DFT results

## BaSrAgBi [F-43m], (110) face, 11.5 Å thick film
DFT-HSE06 results
ionization potential: 2.99 eV

## InGeS3, Te substituting for S in a sheet, 16.7% Te
DFT (LDA) results
remark: doubtful
ionization potential: 6.16 eV

## anti-CdCl2-type cesium monoxide, (11-20) face, 10.3 Å thick film
DFT (LDA) results
ionization potential: 2.56 eV

## ordered MoS0.5SeTe0.5 [Cm], nanosheet, 1-layer slab
HISS results
remark: doubtful
ionization potential: 5.41 eV

## BiSF [P63mc], (11-20) surface, 4.0 Å film
HISS results
ionization potential: 6.60 eV

## laurionite-type SrHOI, (010) face, 4.2 Å thick film
DFT-PBEsol results
ionization potential: 6.04 eV

## SrZnCl4 [I41/a], (001) surface, 10.7 Å film
SG4 results
ionization potential: 7.44 eV

## AlGeTe3 [P-31m], sheet, 2 layers
r2SCAN+D3(BJ) results
ionization potential: 5.51 eV

## HgSbTeI [Cm], (010) face, 4.2 Å thick film
DFT (LDA) results
ionization potential: 5.41 eV

## KCuTe [P-6m2], (11-20) face, 15.4 Å thick film
DFT-PBEsol results
ionization potential: 3.69 eV

## Cs2PoCl2Br4 [I4/mmm], (101) face, 12.5 Å thick film
DFT-r2SCAN results
ionization potential: 6.60 eV

## Hg2ZnSTe2 [P3m1], (11-20) face, 8.7 Å thick film
HSEsol results
ionization potential: 5.79 eV

## alpha-Zr2N2S, (11-20) face, 5.4 Å thick film
DFT-HSE06 results
ionization potential: 4.55 eV

## K2BeO2 [P21/c], (010) surface, 8.6 Å film
DFT-HSE06 results
ionization potential: 4.23 eV

## germanium monoselenide (GeSe) [R-3m], nanosheet, 3-layer stack
DFT (LDA) results
remark: doubtful
ionization potential: 3.86 eV
experiment: GeSe (orthorhombic (GeS-type, Pnma)): ionisation energy = 5.47 eV (photoemission)

## ordered In0.5Ga0.5Sb [Pmn2_1], (010) face, 18.0 Å thick film
DFT-r2SCAN results
ionization potential: 4.59 eV